Simulation summary

According to DFT (PBEsol), CdZnS2 (P-4m2) has an atomic volume of 21.8 A^3/atom.

According to r2SCAN meta-GGA, gamma-CoV2O6 (P-1) has a net spin moment of 0.11 μ_B/atom. Experimentally, it has a saturation moment per atom of 0.3556 μB (single crystal, in a saturating field, magnetisation).

At the PET-OMAD-S (machine-learned potential) level, AlGaInP3 (P3m1) shows a Hill-averaged shear modulus GH of 36.50 GPa, a VRH-averaged elastic modulus E of 94.02 GPa, a C11 of 129.1 GPa, a C12 of 48.89 GPa, a C13 of 41.50 GPa and a C33 of 142.9 GPa.

At the r2SCAN meta-GGA level, InPd2Sr2 (C2/c) (biaxial ε∥ = +4.5%, (100) plane) shows a first-shell In bond distance (max.) of 2.808 Å and a strain along the (100) plane normal of -4.070 %.

According to EAM (force field), W3Ni2Al4 (C222) has a lowest Γ-point phonon frequency excluding acoustic modes (imaginary reported as negative) of 37.55 1/cm.

According to DFT (PBE), InGa2AlO6 (Cm) (-0.8% biaxial strain in the (001) plane) has an electron effective mass m* of 0.26 m_e.

According to GW (G0W0 from PBE), Cl2HNaZn (Pmmm) has a theoretical VBM–CBM gap of 4.10 eV.

According to DFT (PBEsol), Au3Sb (Pmmn) has an electronic density of states near the Fermi level (within about 0.2 eV) of 0.328 states/eV per atom and an energy relative to the Pmm2 phase of -29.95 meV atom⁻¹.

According to r2SCAN+D3(BJ), Bi2S3 (R-3m) (biaxial ε∥ = -0.75%, (0001) plane) has a strain energy Es of 1.066 meV atom⁻¹ and a ⟨σ∥⟩ (tension positive) of -0.824 GPa.

According to r2SCAN meta-GGA, Al2LuS6Sc (P21/c) has a formation energy per atom of -1.60 eV/atom.

According to DFT (PBE), Br4K2Pt (P4/mmm) (biaxial ε∥ = +2.4%, (001) plane) (remark: without LO-TO splitting) has a top zone-centre optical mode of 218 1/cm. Measurements on unstrained Br4K2Pt (P4/mmm) find a highest zone-centre phonon of 232 cm⁻¹ (vibrational spectroscopy).

At the DFT (PBEsol) level, Co6FePt (P4/mmm) shows a net spin moment of 1.60 μ_B/atom.

At the HSE06@PBE level, BaO6PbZr2 (I-42m) shows a theoretical direct gap Eg,dir of 4.764 eV.

According to r2SCAN+rVV10, Ba2BiTaO6 (Amm2) has a formation energy per atom of -2.70 eV/atom.

At the DFT (PBE) level, Al7As4P3 (C2) (biaxial ε∥ = +1%, (001) plane) shows a lattice parameter a of 12.72 Å, a unit-cell parameter b of 5.690 Å, a c lattice constant of 8.835 Å, a volumetric mass density of 3.050 g cm⁻³, an average distance from each atom to its closest neighbor of 2.423 Å and a minimum distance from As to its nearest neighbors of 2.477 Å.

At the r2SCAN meta-GGA level, Ge6SeTe5 (Cm) (+2% biaxial strain in the (001) plane) shows a first-shell Ge bond distance (max.) of 3.413 Å and a strain along the (001) plane normal of -1.589 %.